DFT results

Zr4S5Se3 (Pm) by PBE+D3(BJ) -> ρ 4.650 g cm⁻³, nearest-neighbor distance averaged over all atoms 2.554 Å, a-axis lattice constant 6.209 Å, b lattice parameter 3.591 Å, unit-cell parameter c 12.21 Å, conventional unit cell angle β 90.41 deg
lithium indium selenide (P-4m2) by PBEsol -> calculated energy band gap 1.19 eV [measured: LiInSe2 (Pna21): band gap = 2.85 eV]
Cd<sub>2</sub>AsI (P3m1) by r²SCAN+rVV10 -> calculated lowest direct band-gap energy E<sub>dir</sub> 0.153 eV
ordered PbSe<sub>0.5</sub>S<sub>0.5</sub> (P-4m2) by MACE-MPA-0 (machine-learned potential) -> volume per atom 38.6 Å3/atom
ordered Ta<sub>0.75</sub>Nb<sub>0.25</sub>C (P4/mmm) by MACE-MPA-0 (machine-learned potential) -> heat of formation -0.62 eV/atom
HfPtSe<sub>4</sub> (P2/m), (100)-plane biaxial strain: +1% by PBE+D3(BJ) -> largest Se–ligand distance in the first coordination shell 2.677 Å, lattice strain perpendicular to the (100) planes -0.929 %
MnZn (Pm-3m) by LDA -> c<sub>12</sub> 158.7 GPa, c<sub>44</sub> 143.2 GPa, maximum local spin moment 2.672 μ_B, Hill-averaged Poisson ratio 0.340 [measured: Mn0.50Zn0.50 (alloy, β1, CsCl type, Pm-3m): ordered moment = 3.4 μB (for Mn, canted, total Mn moment, neutron diffraction)]
TiMoTe4 (P-6m2), +0.75% shear strain between [1-100] and [11-20] by rev-vdW-DF2 -> near-Fermi-level density of states (DOS, window half-width ≈ 0.2 eV) 0.339 states/eV per atom, strain-induced change in total energy 0.137 meV/atom, σ<sub>shear</sub> 0.220 GPa
hcp lithium metal, (11-20)-plane biaxial strain: +2.4% by MEAM (force field) -> softest optical mode frequency at q = 0 (negative if unstable) 109.2 cm^-1
diamond (carbon), sheared by +1.8% between the [110] and [001] axes by MEAM (force field) -> strain-induced change in total energy 2.605 meV/atom, σ<sub>shear</sub> 8.245 GPa
selenium (Pmma) by r²SCAN+D3(BJ) -> volume per atom 23.0 Å3/atom [measured: Se (P21/c): volume = 29.81 Å³/atom (299 K, diffraction)]
Ag2Te (Cmce) by PBEsol -> aggregate shear-wave velocity V<sub>S</sub> 1.153 km/s, θ<sub>D</sub>^el 137.8 K [measured: Ag2Te (α, monoclinic, P21/c): Debye temperature = 150 K (80 K)]
ordered Sn<sub>2.5</sub>Ge<sub>0.5</sub>C<sub>2</sub> (R3m) by revTPSS -> near-Fermi-level density of states (DOS, window half-width ≈ 0.2 eV) 0.307 states/eV per atom
Ba<sub>2</sub>ZrTiO<sub>6</sub> (Amm2), sheared by +3.38% between the [010] and [100] axes by PBE+U (remark: doubtful) -> reciprocal of the direction-averaged inverse hole effective mass 1.208 m0
thortveitite-type Mg2As2O7 (C2/m) by r²SCAN -> volume per atom 11.8 Å3/atom [measured: volume = 11.77 Å³/atom (diffraction)]
AuCuAl<sub>4</sub> (I422), under uniaxial strain of +2% in the [001] direction, other dimensions fixed by MACE-MPA-0 (machine-learned potential) -> strain-induced change in total energy 3.560 meV/atom, uniaxial stress (tension positive) 3.337 GPa